fluorite-type cobalt disilicide(111) in Fm-3m, #225, 9.2 Å film
functional: DFT-r2SCAN
surface energy γ: 1.74 J m-2

Au3HfIn3Zr in Fmm2, #42
functional: PET-MAD-S 1.6 (machine-learned potential)
incompressibility: 104 GPa

CuO2Sn in P4mm, #99
functional: LDA+U
electronic density of states near the Fermi level (within about 0.2 eV): 0.424 states/eV per atom
mean Fermi speed: 3.361 10⁵ m/s

Cu2InLaO4 in C2/m, #12
functional: DFT-PBE
softest optical mode frequency at q = 0 (negative if unstable): 70.43 cm⁻¹

AlP2Sc in P3m1, #156
functional: DFT-PBEsol
shear modulus (VRH average): 14.97 GPa
E_Hill: 42.04 GPa
elastic tensor component C11: 102.0 GPa
elastic tensor component C12: 55.47 GPa

Ge3SSeTe(010) in Cm, #8, 10.0 Å film
functional: DFT-r2SCAN
remark: doubtful: it includes the strain energy of another functional's geometry
surface energy γ: 0.25 J m-2

B8HfMoZr2 in Pmmm, #47, Mo_Zr^0 (site 1 of 2), 24-atom cell
functional: TPSS
electronic density of states near the Fermi level (within about 0.4 eV): 0.314 states/eV per atom

LuNi4Sb4Y3 in P-43m, #215
functional: DFT-HSE06
remark: doubtful: it includes the strain energy of another functional's geometry
LuNiSb–YNiSb mixing energy (F-43m endmembers as reference): 1.675 meV atom⁻¹

FePbTh in P-62m, #189
functional: DFT-r2SCAN
electronic density of states near the Fermi level (within about 0.4 eV): 0.983 states/eV per atom
degree of spin polarisation around EF: -46.07 %
largest atomic spin magnetic moment: 2.464 μB

SnC in R3m, neutral Sn vacancy (site 2 of 4), 32-atom cell, C-rich
functional: PET-OMat-S (machine-learned potential)
formation enthalpy: 3.94 eV

O8SiZr3 in Cmmm, #65, V_Zr^0 (site 1 of 2), 24-atom cell
functional: WC
total spin moment per cell: 3.927 μB
largest atomic spin magnetic moment: 0.840 μB

CoMn(110) in Pm-3m, #221, 9.9 Å film
functional: DFT-PBEsol
electronic density of states near the Fermi level (within about 0.2 eV): 1.164 states/eV per atom
degree of spin polarisation around EF: 39.91 %
largest atomic spin magnetic moment: 3.218 μB

WMoO6 in Pmn21
functional: r2SCAN+rVV10
electron effective mass: 0.82 m_0

3R-tantalum disulfide in R3m, #160, two-dimensional (2D) nanosheet, 1 layer
functional: PBE+rVV10L
electronic density of states near the Fermi level (within about 0.2 eV): 0.749 states/eV per atom

AlB2-type titanium diboride in P6/mmm, #191, vanadium dopant on a Ti site, 1 in 8
functional: r2SCAN+D3(BJ)-ATM
energy of substitution: 1.11 eV

hexagonal lithium peroxide(11-20) in P6_3/mmc, #194, 4.7 Å film
functional: DFT-PBE
computed minimum direct band gap: 1.942 eV
experiment: bulk LiO (P63/mmc): optical gap 3.0 eV (powder, 295 K, UV/Vis diffuse reflectance)